Crystal & Space group & System & Method & Remark & Result & measured \\
\hline
C1 Sn1 & P6$_3$mc & uniaxial strain ε = -0.8% along [11-20] & SevenNet-0 (machine-learned potential) & - & strain energy per atom 0.661 meV per atom; longitudinal stress in uniaxial tension (+) or compression (−) -1.615 GPa & - \\
Au3Ni4 & C2/m & on the lattice of Rh3Ni4 & DFT (r2SCAN) & - & density of states within about 0.2 eV of the Fermi energy 1.130 states/eV per atom; spin polarisation near the Fermi level -71.19 %; maximum local spin moment 0.560 Bohr magnetons & - \\
tetragonal MoO$_2$ & - & +0.75% isotropic strain within the (110) plane & PET-OMat-S (machine-learned potential) & - & strain energy per atom 2.109 meV per atom; mean in-plane stress σ$_∥$ (positive = tensile) 3.752 GPa & - \\
Mo1 P2 & Cmc2$_1$ & - & SevenNet-l3i5 (machine-learned potential) & - & isotropic shear modulus μ (Hill approximation) 61.68 GPa; VRH-averaged elastic modulus E 164.8 GPa; structural energy difference relative to the C2/m form 22.93 meV per atom; Poisson's ratio (Hill) 0.336; aggregate compressional wave velocity V$_P$ 6.525 km/s; transverse acoustic velocity v$_T$ in polycrystalline form 3.245 km/s & - \\
Bi2 Fe1 O6 Sr1 & R3 & uniaxial strain ε = +3% along [0001] & DFT (r2SCAN) & - & maximum local spin moment 4.043 Bohr magnetons; strain energy per atom 3.286 meV per atom; longitudinal stress in uniaxial tension (+) or compression (−) 2.563 GPa & - \\
Co1 Fe5 Ni1 & Cm & - & DFT (r2SCAN) & - & total magnetic moment per atom 2.37 μB/atom & - \\
Mn2 Ni1 Sn3 & Cmmm & - & PET-OMat-S (machine-learned potential) & without LO-TO splitting & highest optical phonon frequency at Γ 250 1/cm & - \\
Al2 In2 Pb1 Sr1 Te8 & P422 & - & hybrid DFT (HSE06) & - & V/N 34.8 Å³/atom & - \\
ScTa5 & P-62m & at 1 GPa & DFT-LDA & - & density of states within about 0.2 eV of the Fermi energy 1.268 states/eV per atom & - \\
Pb4 Se2 Sn3 Te5 & R3m & -2.25% isotropic strain within the (0001) plane & hybrid DFT (HSE06) & - & calculated electronic band gap 0.32 eV & - \\
Al2 Cu3 Pt3 & Pmmm & - & DFT (PBEsol) & - & ΔE$_f$ -0.59 eV atom⁻¹ & - \\
C6H4BrNO & P21 & at 4 GPa & r2SCAN+D4 & - & calculated minimum vertical band gap 1.011 eV & - \\
O8 Ta3 W1 & I4/mmm & - & hybrid DFT (HSE06) & - & ΔE$_f$ -2.08 eV atom⁻¹ & - \\
C5 Ta1 Ti3 W1 & R3m & - & DFT (PBEsol) & - & density of states within about 0.2 eV of the Fermi energy 0.309 states/eV per atom & - \\
C4 Mo1 Nb6 Ta1 & P3m1 & - & PET-OMAD-S (machine-learned potential) & - & elastic stiffness coefficient c$_{44}$ 42.71 GPa; Poisson's ratio (Hill) 0.344; aggregate compressional wave velocity V$_P$ 5.738 km/s; transverse acoustic velocity v$_T$ in polycrystalline form 2.801 km/s; elastic Debye temperature θ$_D$ 392.7 K & - \\
Co3 Mo1 Si2 & P4/mmm & - & SevenNet-l3i5 (machine-learned potential) & - & V/N 11.6 Å³/atom & - \\
Pd1 Pt5 & C2/m & uniaxial strain ε = -0.75% along [010] & CHGNet 0.3.0 (machine-learned potential) & - & strain energy per atom 0.246 meV per atom; longitudinal stress in uniaxial tension (+) or compression (−) -0.754 GPa & - \\
SnWO5 & C2 & +1% uniaxial strain along [010] & hybrid DFT (HSE06) & - & calculated minimum vertical band gap 3.965 eV & - \\
Sb1 Sc2 Te1 & Pmmn & - & r2SCAN+D3(BJ)-ATM & - & calculated electronic band gap 0.00 eV & - \\
Bi2 K1 Nb1 Se6 & C2/m & - & SevenNet-l3i5 (machine-learned potential) & - & V/N 31.3 Å³/atom & - \\
Ge1 Mn1 & Pm-3m & - & PET-OMat-S (machine-learned potential) & doubtful: the cell is unstable against strain in DFT & aggregate compressional wave velocity V$_P$ 4.977 km/s; transverse acoustic velocity v$_T$ in polycrystalline form 1.884 km/s; elastic Debye temperature θ$_D$ 273.3 K & - \\
Si5 Sn1 & P3m1 & - & PET-OMat-S (machine-learned potential) & - & V/N 22.7 Å³/atom & - \\
UPdSb2 & P4/nmm & +3% biaxial strain in the (001) plane, other dimensions held & DFT-LDA & - & total magnetic moment per atom 0.00 μB/atom & - \\
Cr2 Mo1 Zn12 & I4/m & - & PET-OMat-S (machine-learned potential) & - & V/N 14.9 Å³/atom & - \\
Ti2NbCrC3 & Cm & - & DFT (PBEsol) & - & ρ 5.969 g/cm^3; mean nearest-neighbour (NN) spacing 2.037 Å; lattice parameter a 9.960 Å; b-axis length 3.039 Å; cell parameter along the c axis 5.202 Å; lattice parameter β (conventional cell) 102.2 deg & - \\
Au1 Pt1 & Pm-3m & - & DFT-LDA & - & V/N 15.6 Å³/atom & - \\
As1 Ca1 & P6$_3$/mmc & wurtzite input cell & DFT (r2SCAN) & - & V/N 33.3 Å³/atom & As1 Ca1 (P-62m): volume = 26.39 Å³/atom (diffraction) \\
Gd4 P1 Sn1 Te2 & Cmmm & ordered P2/m structure with 62% unlike-atom pairs & PET-OMat-S (machine-learned potential) & - & energy relative to the P2/m ordering with 46% unlike pairs 33.13 meV per atom & - \\
monoclinic AlNbO$_4$ & C2/m & uniaxial strain ε = -1.6% along [010] & PBE0@PBE & - & calculated electronic band gap 6.33 eV & - \\
C5 Mo1 Si2 Ta2 & P3m1 & - & hybrid DFT (HSE06) & doubtful: it includes the strain energy of another functional's geometry & ΔE$_f$ 0.13 eV atom⁻¹ & - \\
C$_{14}$H$_{14}$Cl$_2$N$_2$OZn & P-1 & - & DFT-LDA & doubtful & effective mass of electrons 4.82 m0 & - \\
Cd1 Cs1 Pr1 Se3 & Cmcm & -3% isotropic strain within the (001) plane & MACE-MPA-0 (machine-learned potential) & - & V/N 32.8 Å³/atom & unstrained Cd1 Cs1 Pr1 Se3 (Cmcm): volume = 32.43 Å³/atom (153 K, diffraction) \\